Simulation summary

1. Ga$_2$AlP$_3$ (P3m1, No. 156), lattice fixed to that of Ga$_2$AlAs$_3$: B3LYP computed electronic band gap 2.28 eV
2. 2H-WSe2 (P63/mmc): rev-vdW-DF2 computed electronic band gap 0.97 eV; vs lab value: band gap 1.2 eV (2H)
3. In$_2$GaAlS$_6$ (Cm, No. 8): HSE06@PBE computed electronic band gap 2.27 eV
4. CoCuGeSi (Pm), +0.8% uniaxial strain along [010]: GGA-PBEsol computed electronic band gap 0.00 eV
5. MgCuPCl (R3m, No. 160), lattice fixed to that of MgMnPCl: LDA computed electronic band gap 0.00 eV
6. GeSiO$_4$ (Cmmm, No. 65), under uniaxial strain of +3% in the [100] direction: GLLB-SC computed electronic band gap 5.38 eV
7. In$_2$Ga$_3$P$_5$ (R3m, No. 160): HSE06+D3(BJ) computed electronic band gap 1.68 eV; vs lab value: Ga0.6In0.4P (alloy, F-43m): optical gap 1.85 eV (continuous film 3-3.5 nm thick on GaP(111), made by In ion implantation and annealing, optical absorption edge extrapolation)
8. VNbSe$_4$ (P2$_1$/c, No. 14), ferromagnetic (001) sheets with alternating magnetization: GGA-PBEsol computed electronic band gap 0.00 eV
9. CaCu5-type LaCu5 (P6/mmm): GGA-PBEsol computed electronic band gap 0.00 eV; vs lab value: band gap 0 eV (Haucke compound, a metal, no gap)
10. SiO$_2$ (silicon(IV) oxide) (Ima2, No. 46), pressure: 8 GPa: GGA-PBEsol computed electronic band gap 5.68 eV; vs lab value: SiO2 (quartz, P3121) at ambient pressure: band gap 9.0 eV (approximate)
11. NbBiAs2Cl2 (P-6m2): LAK computed electronic band gap 0.00 eV
12. CaLa$_2$TiO$_6$ (R$\bar{3}$, No. 148): mBJ computed electronic band gap 4.05 eV
13. HfWN$_2$ (P$\bar{6}$m2, No. 187), +2.4% uniaxial deformation along [0001], cell otherwise fixed: GGA-PBEsol computed electronic band gap 0.00 eV
14. MgZnW$_2$O$_8$ (P2, No. 3): GGA-PBEsol computed electronic band gap 2.95 eV
15. In2GaAlSb4 (Cm): r2SCAN+rVV10 computed electronic band gap 0.34 eV
16. GeSi$_3$O$_8$ (P2/m, No. 10), under uniaxial strain of -0.8% in the [100] direction: HSE06@PBE computed electronic band gap 5.94 eV
17. YCl$_3$ (yttrium trichloride) (P6$_3$/m, No. 176), pressure: 1 GPa: r²SCAN computed electronic band gap 4.58 eV
18. AlGaN$_2$ (P3m1, No. 156): GW (G₀W₀@PBE) computed electronic band gap 4.31 eV
19. SnP (I4mm), -2% biaxial strain in the (001) plane: GGA-PBEsol computed electronic band gap 0.00 eV
20. HfZrTi$_2$S$_8$ (P3m1, No. 156), +4.5% (0001) biaxial strain: PBE+D3(BJ) (remark: doubtful: the gap is so narrow that the bands may be crossed or inverted) computed electronic band gap 0.06 eV
21. elpasolite Cs$_2$KScCl$_6$: GGA-PBEsol computed electronic band gap 4.08 eV
22. TaW$_2$MoS$_8$ (Pmm2, No. 25), -3% uniaxial deformation along [100], cell otherwise fixed: rev-vdW-DF2 computed electronic band gap 0.00 eV
23. YSc$_2$AlN$_4$ (I4/mmm, No. 139): GGA-PBE computed electronic band gap 0.40 eV
24. W$_2$SeTe$_3$ (P3m1, No. 156), pressure: 6 GPa: HSE06 computed electronic band gap 0.72 eV